First-principles data

Task: estimate the DFT-LDA result for BaCa2Sn4SrZn4 [C2/m] (remark: doubtful: it relaxed to a cell whose proportions differ from the given one's by over 8%).
Answer: average DOS within approximately ±0.4 eV of the Fermi level 0.246 states/eV per atom

Q: What does CAM-B3LYP give for alpha-NbO2?
A: The computed smallest valence-to-conduction band gap at the same k-point is 4.505 eV.

Q: What does rVV10 give for Br [Cmce]?
A: The average volume per atom is 31 Å3/atom.
Measurements on it find a volume of 32.25 Å³/atom (80 K, diffraction).

Q: What does MACE-MPA-0 (machine-learned potential) give for C5MoSi4 [R3m] (+1% isotropic strain within the (0001) plane)?
A: The average volume per atom is 11 Å3/atom.

Task: estimate the DFT-LDA result for Li2MgS4Si [Aem2].
Answer: average volume per atom 19 Å3/atom

Task: estimate the r²SCAN+D3(BJ) result for O11Sc2Si4 [P-1] (+0.8% [100] uniaxial strain).
Answer: computed smallest valence-to-conduction band gap at the same k-point 4.748 eV

Task: estimate the r²SCAN result for MgCd3SSe3 [P3m1] (-4.5% biaxial strain in the (0001) plane, other dimensions held).
Answer: harmonic mean of the directional hole effective masses 0.380 mₑ, energy relative to the unstrained structure 47.09 meV/atom and mean in-plane stress (negative in compression) -6.460 GPa

Task: estimate the GGA-PBEsol result for the Nb-Mn-Zn compound Nb3Mn8Zn [P3m1].
Answer: average volume per atom 12 Å3/atom

Q: What does PBEsol+SOC give for MnAl [P4/mmm] (-2.25% uniaxial strain along [001], other dimensions held)?
A: The average DOS within approximately ±0.2 eV of the Fermi level is 0.548 states/eV per atom, the max. atomic spin moment m_s is 2.211 μ_B and the maximum absolute site-resolved orbital moment m_orb is 0.030 μ_B.
When unstrained MnAl (τ, P4/mmm) is measured, the ordered moment is 1.94 μB (for Mn).

Q: What does GGA-PBEsol give for high-temperature BaO3Si (-1.2% isotropic strain within the (100) plane)?
A: The average volume per atom is 16 Å3/atom.

Q: What does SG4 give for the W-Mo compound WMo6 [C2/m] (+0.8% isotropic strain within the (001) plane)?
A: The average DOS within approximately ±0.2 eV of the Fermi level is 0.622 states/eV per atom.

Task: estimate the HSEsol result for P [Pa-3].
Answer: computed band-gap energy 2.3 eV
In experiments on P (A17, Cmce), the band gap is 0.3 eV.

Q: What does GGA-PBEsol give for SrAg4 [I4/mmm] (-0.8% biaxial strain in the (100) plane)?
A: The average volume per atom is 22 Å3/atom.

Q: What does HSE give for AsMn2Na3O6 [C2/m] (lattice fixed to that of Na3Mn2SbO6)?
A: The computed band-gap energy is 2.5 eV.

Task: estimate the HSE result for NiRe2O8 [P-3] (spins parallel).
Answer: computed band-gap energy 4.6 eV

Task: estimate the GGA-PBEsol result for Cd5MnPt6 [Immm] (remark: without LO-TO splitting).
Answer: highest-frequency Γ mode without LO–TO splitting 197 1/cm

Task: estimate the HSE result for Ge7SiC4 [P3m1] (remark: doubtful: it includes the strain energy of another functional's geometry).
Answer: ΔH_f 0.6 eV/atom

Q: What does PET-MAD-S 1.6 (machine-learned potential) give for Pb4SeTe4Zn [Cm]?
A: The lowest optical-branch frequency at the BZ center (negative for an imaginary mode) is 24.09 1/cm.

Task: estimate the HSE result for the rubidium lead bromide RbPbBr3 [R-3c].
Answer: computed band-gap energy 2.8 eV

Task: estimate the r²SCAN result for MoPd8 [I4/mmm] (remark: doubtful: the average over energy may be far from the value at the Fermi level itself, and can even change the other way).
Answer: average DOS within approximately ±0.2 eV of the Fermi level 0.802 states/eV per atom

Q: What does HSE give for BrClCsLiO8 [R3m]?
A: The optical absorption threshold at 10 per micron is 7.047 eV, the R at 589 nm is 4.948 %, the refractive index n (λ = 589 nm) is 1.572, the imaginary refractive index (589 nm) is 0.000, the refractive index n (λ = 193 nm) is 1.781 and the imaginary refractive index (193 nm) is 0.007.

Q: What does mBJ give for C2N4Si [Pn-3m] (+2% isotropic strain within the (001) plane)?
A: The computed smallest valence-to-conduction band gap at the same k-point is 5.848 eV.

Task: estimate the r²SCAN result for PbSn5Se6 [C2/m].
Answer: average volume per atom 28 Å3/atom

Task: estimate the PBEsol+DMFT result for C8CrTa4WZr2 [P-1] (+3% (001) biaxial strain, out-of-plane dimension fixed).
Answer: maximum long-time d-shell magnetic moment in the paramagnetic phase 2.098 μ_B and maximum short-time (τ = 0) d-shell moment 2.686 μ_B

Task: estimate the MS2 result for the barium yttrium oxide Ba2Y2O5 [P4/mmm] (remark: doubtful: it includes the strain energy of another functional's geometry).
Answer: ΔH_f -3.1 eV/atom

Task: estimate the GGA-PBEsol result for the manganese cobalt fluoride MnCoF6 [R-3] (remark: not the ground state).
Answer: average volume per atom 12 Å3/atom

Q: What does SCAN+rVV10 give for β-cristobalite O2Si [I-42d] (-1.2% isotropic strain within the (100) plane)?
A: The CBM effective mass is 0.53 mₑ.
When O2Si (amorphous) is measured, the electron mass is 0.5 m_e (film, tunnelling effective mass, thermally grown thin oxide, Fowler-Nordheim tunnelling).

Task: estimate the MACE-MPA-0 (machine-learned potential) result for the W-Au-Al compound W2AuAl [I4/mmm].
Answer: elastic constant C11 300.9 GPa, elastic constant C12 322.2 GPa, elastic constant C13 179.3 GPa, elastic constant C33 348.1 GPa and elastic constant C44 87.14 GPa

Q: What does HSE give for the potassium gold lithium telluride K2AuLiTe2 [C2/m]?
A: The optical absorption threshold at 10 per micron is 3.104 eV, the R at 589 nm is 16.79 %, the refractive index n (λ = 589 nm) is 2.388, the imaginary refractive index (589 nm) is 0.000, the refractive index n (λ = 193 nm) is 1.460 and the imaginary refractive index (193 nm) is 1.629.

Task: estimate the EAM (force field) result for the W-Pt-Ag compound WPt4Ag3 [I4/mmm].
Answer: incompressibility 169 GPa

Task: estimate the PET-MAD-S 1.6 (machine-learned potential) result for Ag3NbS3Te [R3m].
Answer: incompressibility 19 GPa

Q: What does r²SCAN give for the tungsten aluminum carbide W5Al2C3 [R-3m] (under 10 GPa)?
A: The volume change is -3.673 %.